Simulation summary

the (HF)2(HCl)2(H2S) system was studied in PySCF (B3LYP-D4), where its binding energy per monomer equals 21.9 kJ/mol, its relative many-body contribution to the interaction energy equals 31.7 % and its largest increase in H–F bond length equals 4.45 pm.

AlSb on GaSb at +1.45% strain, cation first was studied in PBEsol, where its barrier strain magnitude equals 0.692 %.

Within r2SCAN, with faces that a learned potential relaxed and DFT didn't, beta-BaCu2S2 is found to have a 5 nm particle formation energy from slabs optimized with a machine learning potential rather than DFT of -1.012 eV/atom.

Within r2SCAN, the Mg-Pd-Pb compound MgPd2Pb (Fm-3m) is found to have a net spin moment of 0.0 μ_B/atom.

CaLa4N4H (I4/m) was studied in r2SCAN+rVV10, where its calculated E_g equals 0.0 eV.

gallium antimonate (GaSbO4) (Cmmm) was studied in optB86b-vdW, where its V/N equals 11 A^3/atom.

Within our DFT code (PBE), Rh on 1-plane AlP on GaP(110) is found to have an energy barrier for electrons of 1.61 eV, a log10 of the midgap density of states of 13.91 per eV and cm², an ideal work of adhesion of 1.79 J/m^2 and a Fermi-level pinning slope S of 0.11.

Within r2SCAN+rVV10, lithium hexafluoroplumbate (Li2PbF6) (P-31m) is found to have an electron density-of-states effective mass of 0.89 m_0, a minimum directional electron effective mass of 0.88 m_0, a maximum directional electron effective mass of 0.94 m_0, a vertical energy gap from the conduction band edge to the next band up of 5.00 eV, a m*_DOS,h of 14.80 m_0 and a hole effective mass in the lightest direction of 4.62 m_0.

Within r2SCAN, potassium zinc beryllium oxide (K4ZnBeO4) (I222) is found to have a net spin moment of 0.0 μ_B/atom.

hunchunite (Au2Pb) was studied in r2SCAN, where its mass density equals 15.35 g cm⁻³, its signed distance to the hull of all other phases (positive above) equals 14 meV per atom, its cohesive energy of the solid equals 3.28 eV/atom and its total DOS at the Fermi energy equals 0.18 per eV per atom.

Measurements on MgAu2Ga (P63/mmc) find a volume of 17.91 Å³/atom (297 K, diffraction). Within r2SCAN, MgAu2Ga (P63/mmc) is found to have a V/N of 18 A^3/atom.

Rh2IrPd (R-3m) was studied in r2SCAN (remark: the magnetic order is undecided), where its max. atomic moment equals 0.16 μ_B, its saturation magnetic polarisation J_s equals 0.08 T, its abs(P(E_F)) equals 3 % and its energy by which FM order is favored over the best competing order equals 0.0 meV per magnetic atom.

Within PBE, cesium strontium nickel arsenide (CsSrNi4As4) (P4/mmm) is found to have a V/N of 21 A^3/atom.

The (1 0 1) surface plane of ThSi2-type barium digermanide was studied in PBE, where its surface energy γ equals 0.5 J/m^2.

In the lab, the (10-10) surface of Os (P63/mmc) shows a work function of 5.34 eV (single crystal, (10-10) face). The (10-10) surface plane of hcp osmium was studied in r2SCAN, where its work function φ equals 5.1 eV.

potassium lead fluoride (K4PbF6) (R-3c) (compare: mixture) was studied in PBEsol, where its PBEsol band gap equals 4.69 eV.

Within r2SCAN+rVV10, SrAgBi (P4/nmm) is found to have a signed distance to the hull of all other phases (positive above) of 34 meV per atom and a total DOS at the Fermi energy of 0.04 per eV per atom.

Within r2SCAN+rVV10, rubidium lead telluride (Rb2PbTe2) (Pnma) is found to have a V/N of 44 A^3/atom.

vacancy on a fourfold site with Nb and Mg neighbors in polar-phase HfO2 for Δμ(O) = −4 eV was studied in VASP (PBEsol, Makov-Payne), where its first-electron thermal trap depth below the CBM equals 1.75 eV, its relaxation energy for the first trapped electron equals 0.888 eV and its effective U equals 0.478 eV.

the W-Be compound WBe12 (I4/mmm) was studied in r2SCAN, where its net spin moment equals 0.0 μ_B/atom.

Within r2SCAN, the Pr-Mg-Pd compound Pr3Mg2Pd6 (Im-3m) is found to have a formation energy from the elements of -0.7 eV/atom.

Within r2SCAN+rVV10, lanthanum copper sulfide (LaCuS2) (R-3m) is found to have a net spin moment of 0.0 μ_B/atom.

lanthanum rhodium hydride (LaRhH) (Cmcm) was studied in r2SCAN+rVV10, where its V/N equals 16 A^3/atom.

lithium actinium telluride (LiAcTe2) (Fm-3m) was studied in r2SCAN+rVV10, where its calculated smallest direct gap equals 0.93 eV.